DFT-PBEsol run on TaIrCoAl (P4mm) (remark: without LO-TO splitting) finished: highest Γ-point phonon frequency = 352 cm⁻¹
DFT-PBEsol run on CdHgZn2Se4 (Cm), +2% uniaxial strain along [100], other dimensions held finished: energy difference ΔE with respect to the unstrained lattice = 2.714 meV per atom, axial stress under uniaxial loading (tensile positive) = 1.702 GPa
PET-OMat-S (machine-learned potential) run on Fe2CoGe (P4/mmm) finished: lowest zone-centre optic mode frequency (negative when imaginary) = 150.5 cm⁻¹
HISS+SOC run on ordered In0.5Al0.5P (I-42d), +3% biaxial strain in the (001) plane, other dimensions held finished: computed band-gap energy = 2.49 eV; vs experimental value: In0.5Al0.5P (zincblende random alloy, F-43m): smallest direct gap = 2.6 eV (film, low-temperature optical absorption)
r2SCAN-L run on white tin (elemental tin), +1% uniaxial strain along [001] finished: mean atomic volume = 28.2 Å3/atom; vs experimental value: unstrained Sn (I41/amd): volume = 27.05 Å³/atom (diffraction)
HSE03 run on LaIr2B2N (I4/mmm) finished: mean atomic volume = 12.7 Å3/atom
PBEsol+DMFT run on TiCrC (P4/nmm) finished: maximum PM-phase persistent d-shell moment = 0.135 Bohr magnetons, maximum short-time (τ = 0) d-shell moment = 1.916 Bohr magnetons, quasi-particle mass in units of the bare band mass = 1.220
DFT-r2SCAN run on BaRuGa3 (I4mm) finished: mass density = 6.333 g/cm³, ⟨dNN⟩ = 2.562 Å, unit cell dimension a = 4.845 Å, lattice parameter c = 10.00 Å, mean distance d_avg of the 5 nearest atoms from the Ru site = 2.450 Å
DFT-r2SCAN run on MgGa2Ge (P4/mmm) (remark: doubtful: it relaxed to a cell whose proportions differ from the given one's by over 8%; without LO-TO splitting) finished: highest Γ-point phonon frequency = 239 cm⁻¹
PBEsol0 run on Ga4AlN5 (R3m) finished: computed direct gap Eg,dir = 4.155 eV; vs experimental value: Al0.2Ga0.8N (alloy, P63mc): band gap = 3.81 eV (film, photoluminescence peak)
DFT-HSE06 run on KNaTa2O6 (Fm-3m), -4.5% biaxial strain in the (001) plane, other dimensions held finished: computed direct gap Eg,dir = 3.817 eV, energy difference ΔE with respect to the unstrained lattice = 105.7 meV per atom, mean in-plane stress σ∥ (positive = tensile) = -33.65 GPa
AM05 run on RuCoGaGe (F-43m) (remark: without LO-TO splitting) finished: highest Γ-point phonon frequency = 221 cm⁻¹
mBEEF run on InAl4P3As2 (I-4m2) (remark: doubtful) finished: hole effective mass (harmonic mean over directions) = 0.361 m_0
DFT-PBEsol run on BaAg2GeSSe3 (P1), -2% uniaxial strain along [100] finished: mean atomic volume = 24.9 Å3/atom
DD-r2SCANH run on LaBiO4 (I41/a) finished: computed band-gap energy = 3.33 eV
DFT-PBEsol run on ZnNi2AuN (P4/mmm) finished: lowest zone-centre optic mode frequency (negative when imaginary) = 77.12 cm⁻¹, ab-plane electron-phonon resistivity at 300 K = 49.05 μΩ-cm, phonon-limited electrical resistivity ρc at 300 K = 43.67 μΩ-cm, λ = 0.461, mean free path le of conduction electrons at 300 K = 3.531 nm